Computed values

With rVV10, we obtain for FeSn₄ intermetallic (P4/mcc) a volume of 24 Å³ per atom.
Calculations on Pb2GeHgTe4 (Cmmm) with r²SCAN yield a volume of 31 Å³ per atom.
Calculations on the indium gallium selenide In₅GaSe₆ (Cm) with PET-OMAD-S+D3(BJ) (machine-learned potential) yield a volume of 27 Å³ per atom.
Experimentally, ZrOS (P213) has a volume of 15.40 Å³/atom (diffraction). With PET-OMat-S (machine-learned potential), we obtain for tetragonal ZrOS a volume of 14 Å³ per atom.
In experiments on C6H8O2 (C2/c) at ambient pressure, the volume is 9.31 Å³/atom (150 K, diffraction). With r2SCAN+D3(BJ), we obtain for C₆H₈O₂ (C2/c) (at 2 GPa) a volume of 8 Å³ per atom.
Calculations on ordered Ta₀.₅Nb₀.₅Pt₇ (P1̄) with PBEsol yield a volume of 15 Å³ per atom.
With r²SCAN, we obtain for GaScB2N4 (I-4m2) a volume of 10 Å³ per atom.
With PBEsol, we obtain for Ga₄AlBAs₄Sb₂ (Cm) a volume of 23 Å³ per atom.